Calculated properties

DFT-HSE06 gives HfO2 (P42/nmc) (-1.2% biaxial strain in the (001) plane) a computed band-gap energy of 6.41 eV. Experiment gives unstrained HfO2 (phase not stated) a band gap of 5.68 eV.
DFT-HSE06 gives CdZn3O4 (Amm2) a computed band-gap energy of 1.93 eV. As measured, CdZn3O4 (alloy, P63mc) has a band gap of 2.46 eV (film, near-band-edge luminescence).
DFT-PBEsol gives TlScCl2F4 (C2/m) a computed band-gap energy of 1.94 eV.
DFT-PBEsol gives AsTe₂ (C2/m) (under +1.5% shear between [001] and [010]) a computed band-gap energy of 0.00 eV.
DFT-HSE06 gives Ca₂SSe₂Sn (Imm2) (+2.25% (001) biaxial strain) a computed band-gap energy of 1.82 eV.
DFT-HSE06 gives magnesium tin selenide (MgSnSe₂) (R3̄m) a computed band-gap energy of 0.76 eV.
r2SCAN+rVV10 gives tantalum niobium phosphide (TaNb₂P₃) (Imm2) a computed band-gap energy of 0.00 eV.
DFT (LDA) gives intermetallic TaWMo₄ (Cmmm) (-3% (010) biaxial strain) a computed band-gap energy of 0.00 eV.
HISS gives wurtzite cadmium oxide (P6₃mc) (+4.5% (101̄0) biaxial strain) a computed band-gap energy of 1.79 eV. In the lab, unstrained CdO (Fm-3m) shows an optical gap of 2.5 eV (direct).
DFT-HSE06 gives KNaS (P63/mmc) a computed band-gap energy of 3.28 eV.
DFT-r2SCAN gives intermetallic Ta₄W (R3̄m) (-3% [112̄0] uniaxial strain) a computed band-gap energy of 0.00 eV.
HISS gives zinc thallium aluminum sulfide (ZnTlAlS₄) (I4̄) a computed band-gap energy of 2.82 eV.
DFT-HSE06 gives intermetallic HfGaZn (Imma) (keeping the HfGaAl lattice) a computed band-gap energy of 0.00 eV.
mBJ predicts that PbSSeSn (R3m) (-1% (0001) biaxial strain) has a computed band-gap energy of 0.29 eV.
SG4 gives potassium scandium ruthenium oxide (K₂ScRuO₆) (Fm3̄m) (keeping the K₂LaRuO₆ lattice) a computed band-gap energy of 0.00 eV.
PBEsol+DMFT predicts that intermetallic Nb₂Ta (C2/m) (+1% [100] uniaxial strain) has a computed band-gap energy of 0.00 eV.